NaPb (I41/acd): calculated and measured properties

Volume
- expt.: 31.04 Å³/atom (diffraction)
- calculated, r2SCAN: 31.26 Å³/atom

Formation energy
- expt.: -45.9 kJ/mol, or -0.238 eV/atom (formation enthalpy, 298 K)
- calculated, r2SCAN: -0.274 eV/atom